{"compound": "LaMnF7", "space_group": "P21", "method": "PBE+U", "unit-cell parameter a [Å]": 6.152, "length of lattice vector b [Å]": 5.655, "c-axis length [Å]": 8.297, "conventional-cell β [°]": 102.1}
{"compound": "MgGe2SnO5", "space_group": "P3m1", "method": "rVV10", "formation energy per atom [eV atom⁻¹]": -1.51}
{"compound": "Hf2SiN4", "space_group": "Pm", "system": "on the lattice of Ge2SiN4", "method": "B3LYP", "computed band gap [eV]": 2.02}
{"compound": "antiperovskite Ca3SnO", "space_group": "Pm-3m", "system": "+1.5% biaxial strain in the (001) plane, other dimensions held", "method": "DFT (PBEsol)", "remark": "without LO-TO splitting", "highest-frequency Γ mode without LO–TO splitting [cm^-1]": 301}
{"compound": "Mn2AlSb", "space_group": "P21", "method": "DFT (PBE)", "theoretical density [g/cm³]": 7.048, "mean distance to the closest neighbouring atom [Å]": 2.535, "unit-cell parameter a [Å]": 4.938, "length of lattice vector b [Å]": 4.992, "c-axis length [Å]": 4.944, "conventional-cell β [°]": 90.59}
{"compound": "EuTa2O6", "space_group": "P4/mmm", "system": "-0.8% isotropic strain within the (001) plane", "method": "PET-OMat-S (machine-learned potential)", "strain energy per atom [meV per atom]": 2.374, "average in-plane stress (tensile positive) [GPa]": -3.423}
{"compound": "MgNb2O6", "space_group": "P42/mnm", "measured": "MgNb2O6 (Pbcn): formation enthalpy = -2576 kJ/mol (powder, DSC heat of reaction of MgO with Nb2O5)", "method": "SevenNet-0 (machine-learned potential)", "formation energy per atom [eV atom⁻¹]": -2.63}
{"compound": "Mg2Fe21Ge6", "space_group": "Fm-3m", "method": "DFT (PBE)", "net magnetization [Bohr magnetons per atom]": 1.69}
{"compound": "ScGa2P2As", "space_group": "P-6m2", "method": "PBE+D3(BJ)", "formation energy per atom [eV atom⁻¹]": -0.19}
{"compound": "HfPtS4", "space_group": "P3m1", "method": "r2SCAN+D3(BJ)", "computed band gap [eV]": 1.04}
{"compound": "CoW2Ge3Si3", "space_group": "I4mm", "method": "optB88-vdW", "formation energy per atom [eV atom⁻¹]": 0.06}
{"compound": "ordered W0.5Mo0.5O3", "space_group": "Pmm2", "method": "DFT (PBE)", "remark": "doubtful: the gap is so narrow that the bands may be inverted", "hole effective mass (harmonic mean over directions) [m0]": 1.712}
{"compound": "ordered PbS0.2Te0.8", "space_group": "I4/mmm", "method": "r2SCAN meta-GGA", "cell volume per atom [Å^3/atom]": 33.2}
{"compound": "ordered MoS1.5Se0.5", "space_group": "P21/m", "system": "uniaxial [010] strain of +1%", "method": "GFN1-xTB (tight binding)", "remark": "doubtful: it relaxed to a cell whose proportions differ from the given one's by over 8%", "hole effective mass (harmonic mean over directions) [m0]": 1.076, "strain energy per atom [meV per atom]": 0.724, "stress along the uniaxial loading direction (positive for tension) [GPa]": 1.243}
{"compound": "simple cubic Sn", "method": "CHGNet 0.3.0 (machine-learned potential)", "highest Γ-point phonon frequency of the simulation cell [cm^-1]": 39.71}
{"compound": "IrNi3Si4", "space_group": "Pm", "system": "-1.5% isotropic strain within the (010) plane", "method": "DFT (PBEsol)", "computed band gap [eV]": 0.00}
{"compound": "Y2ScInN4", "space_group": "R3m", "system": "-1.5% biaxial strain in the (0001) plane", "method": "DFT (PBE)", "unit-cell parameter a [Å]": 3.336, "c-axis length [Å]": 32.86, "theoretical density [g/cm³]": 6.191, "mean distance to the closest neighbouring atom [Å]": 2.342, "shortest bond length from In to its first coordination sphere [Å]": 2.349, "longest In bond length in the first coordination shell [Å]": 2.376}
{"compound": "WMoSe2Te2", "system": "2D sheet", "method": "DFT (PBEsol)", "remark": "doubtful", "E_vac − E_VBM [eV]": 4.64}
{"compound": "NiW2", "space_group": "Fm-3m", "method": "r2SCAN+rVV10", "remark": "doubtful", "average v_F [10⁵ m/s]": 3.708}
{"compound": "YInN2", "space_group": "P4/nmm", "system": "+1.5% biaxial strain in the (001) plane", "method": "DFT (PBE)", "frequency of the lowest Γ-point optical mode (negative values denote imaginary frequencies) [cm^-1]": 56.18}
{"compound": "rock-salt TlI", "system": "+1% isotropic strain within the (001) plane", "measured": "unstrained TlI (Pm-3m): volume = 36.99 Å³/atom (diffraction)", "method": "PET-OMat-S (machine-learned potential)", "cell volume per atom [Å^3/atom]": 45.9}
{"compound": "Al3GaP4", "space_group": "Cm", "system": "+3.6% uniaxial strain along [010]", "method": "DFT (PBEsol)", "static dielectric constant ε_0": 11.4}
{"compound": "ordered Hf0.25Zr0.75N", "space_group": "Cmmm", "system": "+1.6% isotropic strain within the (010) plane", "method": "DFT (PBE)", "longest Zr bond length in the first coordination shell [Å]": 2.367, "out-of-plane strain normal to (010) [%]": -0.610}
{"compound": "RbFeCl3", "space_group": "P63/mmc", "system": "+2% isotropic strain within the (0001) plane", "method": "MACE-MPA-0 (machine-learned potential)", "strain energy per atom [meV per atom]": 1.907, "average in-plane stress (tensile positive) [GPa]": 0.515}